Simulation summary

- NiV2 [No. 225]: LAK atomic volume 14.8 A^3/atom
- Hg [No. 191], under uniaxial strain of -1.6% in the [0001] direction: PBE+D3 atomic volume 28.1 A^3/atom [experiment: unstrained Hg (P21/c): volume 45.13 Å³/atom (diffraction)]
- SiGe [No. 166], under uniaxial strain of -2% in the [11-20] direction: GFN1-xTB (tight binding) atomic volume 23.0 A^3/atom
- BaCd4La [No. 216], under uniaxial strain of -1.5% in the [001] direction: PBEsol atomic volume 26.5 A^3/atom
- TaGe [No. 225]: optB86b-vdW atomic volume 18.1 A^3/atom
- Li9P2N [No. 166]: PBEsol atomic volume 16.3 A^3/atom
- rock-salt PbTe [No. 225]: PBEsol atomic volume 33.4 A^3/atom [experiment: volume 29.18 Å³/atom (diffraction)]
- TiMoCN [No. 156]: CHGNet 0.3.0 (machine-learned potential) atomic volume 10.3 A^3/atom
- LiLaZn4Ge4 [No. 99], under uniaxial strain of +3% in the [110] direction: PET-OMAD-S (machine-learned potential) atomic volume 18.9 A^3/atom
- Ti5C2N3 [R-3m], -1% biaxial strain in the (0001) plane: LDA atomic volume 9.2 A^3/atom
- CuAlO2 [P3m1]: SevenNet-0 (machine-learned potential) atomic volume 11.3 A^3/atom [experiment: CuAlO2 (R-3m): volume 10.04 Å³/atom (diffraction)]
- wurtzite ZnTe: LDA atomic volume 27.3 A^3/atom [experiment: volume 27.59 Å³/atom (diffraction)]
- Rb2Pd3Se4 [Fddd], +0.5% uniaxial strain along [010]: PET-OMat-S+D3(BJ) (machine-learned potential) atomic volume 26.2 A^3/atom
- zinc-blende InAs [No. 216], -3% (001) biaxial strain: PBEsol atomic volume 27.4 A^3/atom [experiment: unstrained InAs (F-43m): volume 27.79 Å³/atom (diffraction)]
- V2CN [No. 123]: MACE-MPA-0 (machine-learned potential) atomic volume 8.8 A^3/atom
- Al3GaO6 [No. 148], R-3 site ordering, fraction of unlike pairs = 50%: PBEsol atomic volume 8.9 A^3/atom
- tetragonal ZrO2: r2SCAN+SOC atomic volume 11.3 A^3/atom [experiment: volume 11.13 Å³/atom (diffraction)]
- MnSe [No. 119], -1.2% (110) biaxial strain: WC atomic volume 22.8 A^3/atom [experiment: unstrained MnSe (P63mc): volume 24.70 Å³/atom (diffraction)]
- 2H-SnS2 [No. 164], -0.8% (0001) biaxial strain: PBEsol+D3 atomic volume 21.6 A^3/atom
- SiZr5N6 [C2/m]: LDA atomic volume 11.1 A^3/atom
- Na4Br3Cl [Pm-3m], at 0.5 GPa: PET-OMAD-S+D3(BJ) (machine-learned potential) atomic volume 23.3 A^3/atom
- Pr5Cr2Sb [No. 140]: PBE atomic volume 29.2 A^3/atom
- PbSnS2 [R-3m]: SevenNet-l3i5 (machine-learned potential) atomic volume 26.0 A^3/atom
- InGaScAlO6 [No. 8], +1.2% (001) biaxial strain: BLYP atomic volume 12.9 A^3/atom